{"formula": "orthorhombic MgHf2N3(150) slab", "sg": "Immm", "xc": "r²SCAN", "workfunction [eV]": 2.2}
{"formula": "matlockite-type SrBrF", "sg": "P4/nmm", "xc": "r²SCAN", "calculated density [g/cm3]": 4.70, "energy above the convex hull of competing phases [meV per atom]": -60, "E_coh [eV atom⁻¹]": 4.72}
{"formula": "tetragonal BeZnSi2P4", "sg": "I-4", "case": "temperature: 300, grain: 20, mass of: P, mass: 74.9", "xc": "Boltzmann equation in r²SCAN, with P's mass set to 74.9", "average lattice thermal conductivity at 300 K (BTE, r2SCAN) with the atomic mass of one element changed [W/(m K)]": 49.02, "r2SCAN Boltzmann-transport lattice thermal conductivity κl along the best-conducting direction at 300 K after mass substitution on one element [W/(m K)]": 49.73, "lattice thermal conductivity along the least conductive direction at 300 K (BTE, r2SCAN, one element's atomic mass modified) [W/(m K)]": 47.61, "ratio of maximum to minimum directional lattice thermal conductivity at 300 K from the Boltzmann transport equation with r2SCAN and an altered atomic mass for one element": 1.04, "κ_lat (avg., isotopically pure, 300 K, r2SCAN-BTE, mass of one element modified) [W/(m K)]": 51.09, "average frequency-normalised phonon broadening at 300 K from Boltzmann transport in r2SCAN with a modified mass for one element [%]": 0.37}
{"formula": "hexagonal ZrNi3Ga2", "sg": "P6/mmm", "xc": "r²SCAN", "calculated density [g/cm3]": 8.13, "energy above the convex hull of competing phases [meV per atom]": 97, "E_coh [eV atom⁻¹]": 4.65, "electronic DOS g(EF) [per eV per atom]": 0.56}
{"formula": "orthorhombic NaZn2AlS4", "sg": "Pmn21", "xc": "DD-r²SCANH with spin-orbit coupling", "excess of the smallest direct bandgap over the fundamental bandgap at the DD-r2SCANH level [eV]": 0.00}
{"formula": "rhombohedral ZnInAsSe", "sg": "R3m", "xc": "r²SCAN", "max. principal κL (300 K, BTE, r2SCAN) [W/(m K)]": 9.24}
{"formula": "B-Ho2O3", "xc": "r²SCAN", "volume per atom [Å^3/atom]": 13, "experimental value": "Ho2O3 (Ia-3): volume = 14.91 Å³/atom (diffraction)"}
{"formula": "hexagonal PrPtAl", "sg": "P-62m", "xc": "r²SCAN", "bulk modulus [GPa]": 103}
{"formula": "monoclinic Ni5Ru2(11-3) slab", "sg": "C2/c", "xc": "r²SCAN", "workfunction [eV]": 4.8}
{"formula": "monoclinic Cd2Sn2Sb3As", "sg": "C2", "case": "temperature: 300", "xc": "HSE", "relative contribution of four-phonon processes to the scattering of heat-carrying modes at 300 K, from the Boltzmann transport equation with HSE06 [%]": 14.5, "phonon mean free path at which the normalized cumulative κL reaches 0.5 (BTE with HSE06, T = 300 K) [nm]": 213.6}
{"formula": "TiSi2-type TiGe2", "xc": "r²SCAN", "current spin polarization (I_maj − I_min)/(I_maj + I_min) [%]": 0.00, "ωp,min over all directions [eV]": 4.91, "max. eigenvalue of the ωp tensor [eV]": 5.18, "ρλ [10⁻¹⁶ Ω m²]": 14.2, "ρλ along the best axis [10⁻¹⁶ Ω m²]": 12.6, "(ρλ)_max (worst axis) [10⁻¹⁶ Ω m²]": 15.4}
{"formula": "monoclinic Zr6N5", "sg": "C2/m", "xc": "r²SCAN", "net magnetization [μB/atom]": 0.0}
{"formula": "orthorhombic KCuS", "sg": "Pnma", "case": "gap: HSE06, wavelength: 589, thickness: 500", "xc": "r²SCAN+rVV10 with independent particles and HSE06's gap, where absorption reaches 1 per μm", "remark": "by direct transitions alone, 0.04 eV above the indirect gap", "photon energy at α = 1 × 10⁴ cm⁻¹ [eV]": 2.98}
{"formula": "monoclinic CaPb2O2Cl2", "sg": "C2/m", "xc": "HSE", "calculated VBM–CBM gap [eV]": 3.5}
{"formula": "orthorhombic BaCaGe", "sg": "Pnma", "xc": "HSE06 with spin-orbit coupling where it matters, at 300 K", "HSE06 density-of-states hole mass mdh [m0]": 2.75}
{"formula": "rhombohedral Hf3ON", "sg": "R3c", "xc": "r²SCAN, intrinsic part, bands filled at 300 K", "intrinsic spin Hall conductivity calculated with r²SCAN [ħ/e S/cm]": -414, "unconventional spin Hall conductivity (r²SCAN, spin polarisation along the spin flow) [ħ/e S/cm]": 211}
{"formula": "monoclinic Ba(O2)2", "sg": "C2/c", "xc": "r²SCAN+rVV10", "enthalpy of formation [eV atom⁻¹]": -1.3}
{"formula": "Cd5Te4S", "sg": "R3m", "xc": "HSE06+D3", "calculated VBM–CBM gap [eV]": 1.2}
{"formula": "ilmenite-type CaSnO3", "xc": "HSE", "calculated VBM–CBM gap [eV]": 4.8, "experimental value": "band gap = 4.4 eV (powder, optical absorption)"}
{"formula": "tetragonal Nb3Au2", "sg": "I4/mmm", "xc": "r²SCAN, from the Fermi surface", "average plasma frequency [eV]": 4.22}
{"formula": "Ag2CuAsS4", "sg": "Pc", "case": "temperature: 300", "xc": "r²SCAN+rVV10", "lattice thermal conductivity along [001] at 300 K obtained by solving the BTE with r2SCAN force constants [W/(m K)]": 0.44}
{"formula": "MgAl2O4 spinel", "xc": "Boltzmann equation in r²SCAN+U", "wave-like tunneling fraction of the lattice thermal conductivity at 300 K from the Boltzmann transport equation with r2SCAN+U [%]": 3.38, "κ_lat anisotropy ratio (max/min) at 300 K from BTE calculations using r2SCAN with a Hubbard U correction": 1.00, "lowest directional κL at 300 K (r2SCAN+U, phonon BTE) [W/(m K)]": 35.91, "average phonon linewidth-to-frequency ratio at 300 K from the Boltzmann transport equation with r2SCAN+U [%]": 0.77, "average κ_lat (r2SCAN+U, 300 K) [W/(m K)]": 35.91, "experimental value": "thermal conductivity = 15 W/(m K) (ceramic)"}
{"formula": "triclinic Au2SnF8", "sg": "P-1", "xc": "HSE", "calculated direct gap Eg^dir [eV]": 3.14}
{"formula": "sigma-Ta2Al", "xc": "r²SCAN", "bulk modulus [GPa]": 185}